| crystal | space group | system | functional | remark | result | experimental value |
|---|---|---|---|---|---|---|
| BeGa₂SiN₄ | I4̄2m, no. 121 | - | PET-OMAD-S (machine-learned potential) | - | elastic constant C44 166.9 GPa; Poisson's ratio (Hill average) 0.244; longitudinal speed of sound in a polycrystal 8.615 km/s; transverse speed of sound in a polycrystal 5.016 km/s; elastic Debye temperature 773.5 K | - |
| BaSnWO₆ | P312, no. 149 | using the SrSnWO₆ cell parameters | r2SCAN meta-GGA | without LO-TO splitting | highest zone-center phonon frequency 809 cm⁻¹ | - |
| CoCrO₃ | R3̄, no. 148 | - | HSE06 hybrid DFT | - | mean electron effective mass 2.05 electron masses | - |
| Mg2RuPtCu4 | I4/mmm | - | DFT (PBEsol) | - | lowest optical phonon at the zone centre (negative if imaginary) 46.49 cm⁻¹ | - |
| Si2GeSn | R3m | at 4 GPa | PET-OMAD-S (machine-learned potential) | - | volume 22.6 Å³ per atom | - |
| ordered Ni₂Ge₀.₅Si₀.₅ | P4mm, no. 99 | - | DFT (PBEsol) | - | formation energy -0.43 eV per atom | - |
| HgZn₂Te₃ | P3m1, no. 156 | - | HSE06 hybrid DFT | without LO-TO splitting | highest zone-center phonon frequency 184 cm⁻¹ | - |
| In₂Ga₂TeS₅ | Cm, no. 8 | - | MACE-MPA-0+D3(BJ) (machine-learned potential) | - | volume 24.0 Å³ per atom | - |
| YPtAuAg | F222, no. 22 | - | HSE06 hybrid DFT | - | density of states within about 0.4 eV of the Fermi level 0.324 states/eV per atom; highest zone-centre vibration of the computed cell 203.1 cm⁻¹ | - |
| YPtSn | P63mc | - | DFT (PBEsol) | - | formation energy -1.06 eV per atom | - |
| SiGeO4 | P1 | +1% biaxial strain in the (100) plane | r2SCAN meta-GGA | - | volume 13.2 Å³ per atom | - |
| Rb₂AsOF₅ | I4mm, no. 107 | - | r2SCAN meta-GGA | - | lattice constant a 5.905 Å; lattice constant c 8.991 Å; density 3.781 g/cm³; mean distance to the nearest neighbour 2.037 Å; shortest distance from Rb to its first shell of neighbours 2.991 Å; longest distance from Rb to its first shell of neighbours 3.154 Å | - |
| SrCaPt₂Ge₂Si₄ | Amm2, no. 38 | - | HSE06 hybrid DFT | - | bulk modulus 103 GPa | - |
| rutile NbO₂ | P4₂/mnm, no. 136 | - | LDA+U | - | volume 11.7 Å³ per atom | NbO2 (I41/a): volume = 11.68 Å³/atom (diffraction) |
| WMoGe2Si2 | Cm | - | DFT (PBEsol) | - | lowest optical phonon at the zone centre (negative if imaginary) 138.4 cm⁻¹; electron-phonon coupling constant λ 0.120; electrons' mean free path at 300 K 24.45 nm | - |
| NiSn₂ | I4/mcm, no. 140 | - | PET-OMat-S (machine-learned potential) | - | volume 19.4 Å³ per atom | - |
| COS | R3m, no. 160 | - | r2SCAN+D3(BJ) | - | volume 20.4 Å³ per atom | - |
| CuRh₃ | P4/mmm, no. 123 | - | r2SCAN meta-GGA | - | volume 13.2 Å³ per atom | - |
| Mg₂CuAlSe₄ | I4̄2m, no. 121 | biaxially strained by +3% in the (100) plane | r2SCAN meta-GGA | - | calculated smallest direct gap 1.843 eV | - |
| orthorhombic AgAlO₂ | - | biaxially strained by -2.4% in the (001) plane | r2SCAN meta-GGA | - | lattice constant a 5.264 Å; lattice constant b 6.803 Å; lattice constant c 5.544 Å; density 5.582 g/cm³; mean distance to the nearest neighbour 1.897 Å; shortest distance from O to its first shell of neighbours 1.752 Å | AgAlO2 (Pna21): a = 5.431, b = 6.98, c = 5.375 Å (diffraction, on the paper's own axes) |
| K₃ScCl₆ | R3̄, no. 148 | - | PET-OMat-S (machine-learned potential) | - | formation energy -2.23 eV per atom | - |
| Bi₂O₂S | P3̄m1, no. 164 | biaxially strained by +1% in the (0001) plane | PET-OMat-S (machine-learned potential) | - | energy relative to the unstrained cell 1.480 meV/atom; mean in-plane stress, positive in tension 1.246 GPa | - |
| ZrTaGa | Imma, no. 74 | - | r2SCAN meta-GGA | - | volume 18.8 Å³ per atom | - |
| AgAlGeSe₄ | I4̄, no. 82 | - | WC | - | calculated band gap 1.20 eV | AgAlGeSe4 (phase not stated): optical gap = 2.02 eV (298 K) |